Computed values

r²SCAN+SOC predicts that IrRhPd (space group P-3m1) has an average DOS within approximately ±0.2 eV of the Fermi level of 1.243 states/eV per atom.
r²SCAN predicts that MgCdZn3Te5 (space group Imm2) has a cell parameter a of 4.419 Å, a unit cell dimension b of 4.424 Å and a cell length c of 31.56 Å.
PBEsol gives GeTe2 (space group P41212) a mean atomic volume of 31.0 A^3/atom.
r²SCAN predicts that Zr6CoIn2 (space group P-62m) has a ΔEf of -0.30 eV atom⁻¹.
HSE06 gives Sr2AuAsO6 (space group C2/m) a mean atomic volume of 13.2 A^3/atom.
PBEsol gives a (100)-oriented BaCu8P4 surface (space group P-1) (15.1 Å film) a calculated band gap of 0.00 eV.
TM gives a (010)-oriented CaO2 surface (space group Pna21) (5.4 Å film) an E_vac − E_VBM of 3.17 eV.
HSEsol predicts that neutral boron at an interstitial site in Pd2Au (space group I4/mmm) (27-atom cell) has an average DOS within approximately ±0.4 eV of the Fermi level of 0.570 states/eV per atom.
r²SCAN gives orthorhombic KCNS a cell parameter a of 6.693 Å, a unit cell dimension b of 6.657 Å and a cell length c of 7.500 Å. When it is measured, a = 6.66, b = 6.635, c = 7.58 Å (diffraction, on the paper's own axes).
r²SCAN+D3(BJ)-ATM predicts that neutral hydrogen at an interstitial site in V2O5 (space group Cc) (28-atom cell) has a calculated widest DOS gap near the Fermi level EF of 1.544 eV and a calculated E_gap (HOMO-LUMO) of 0.000 eV. Experimentally, undoped V2O5 (orthorhombic alpha-V2O5, Pmmn) has an optical gap of 2.47 eV (powder, UV-Vis absorption).
PBEsol predicts that a neutral As-on-P antisite in Ca2MgPAs (space group Cmc21) (30-atom cell, from the pure elements) has a formation energy of 0.06 eV.
r²SCAN+D3(BJ) gives a neutral S vacancy (site 3 of 3) in NbPtS3Se (space group Pm) (24-atom cell, from the pure elements) a formation energy of 0.52 eV.
HISS gives a (110)-oriented Ti3FeRh2 surface (space group P4/mmm) (4.1 Å film) (remark: doubtful) an average DOS within approximately ±0.2 eV of the Fermi level of 0.566 states/eV per atom.
PET-MAD-S 1.6 (machine-learned potential) gives Nb5V (space group C2/m) a mean atomic volume of 17.5 A^3/atom.
r²SCAN predicts that a tungsten substitutional on germanium in Hf5Ge3 (space group P63/mcm) (1 in 12) has a cell parameter a of 7.968 Å, a cell length c of 5.572 Å, an average distance from the dopant site to its 11 nearest neighbors of 2.881 Å and a ΔV/V (per-atom volumes) of 0.970 %.
SevenNet-l3i5 (machine-learned potential) gives YAlO3 (space group Pmc21) a mean atomic volume of 11.3 A^3/atom. Measurements on YAlO3 (P63/mmc) find a volume of 12.34 Å³/atom (diffraction).